| crystal | symmetry | case | functional | result | measured |
|---|---|---|---|---|---|
| sodium tetrachlorobismuthate | - | two-dimensional (2D) nanosheet | PBE | calculated min. direct gap 3.077 eV | - |
| L12 Fe3Pt | Pm-3m | +2.4% biaxial strain in the (001) plane | r2SCAN | N(E) within ~0.2 eV of E_F 0.732 states/eV per atom; average Fermi velocity 3.787 10⁵ m/s; spin polarisation near the Fermi level -69.09 %; largest single-site spin moment (m_max) 3.027 μB | unstrained Fe3Pt (Pm-3m): ordered moment = 2.7 μB (for Fe) |
| ordered Sc0.5Al0.5N | P4/mmm | on the lattice of ScGaN2 | PBE | mean NN distance 2.206 angstrom; average distance from the Al site to its 6 nearest neighbors 2.213 angstrom | - |
| ordered Zr0.5Ti0.5SSe | - | two-dimensional (2D) nanosheet, +1% uniaxial strain in its plane, at right angles to a shortest lattice vector | PBE | IP 5.64 eV | - |
| Zr2W2C3 | R3m | +1% biaxial strain in the (0001) plane | LDA | N(E) within ~0.2 eV of E_F 0.471 states/eV per atom | - |
| ordered Sr0.5Ba0.5HfO3 | P4/mmm | +1.6% biaxial strain in the (110) plane | PBE0@PBE | calculated band gap 5.91 eV | - |
| InBAs2 | P-4m2 | - | PET-OMat-S (machine-learned potential) | B_0 74 GPa | - |
| RuCuAl | F-43m | -1.5% biaxial strain in the (111) plane | PBE | lattice constant a 5.667 angstrom; crystallographic density D_x 7.001 g/cm^3; mean NN distance 2.448 angstrom; shortest Ru–neighbor distance in the first coordination shell 2.449 angstrom; longest center-to-vertex distance in the Ru coordination polyhedron 2.469 angstrom; perpendicular strain ε_⊥ along the (111) normal 2.414 % | - |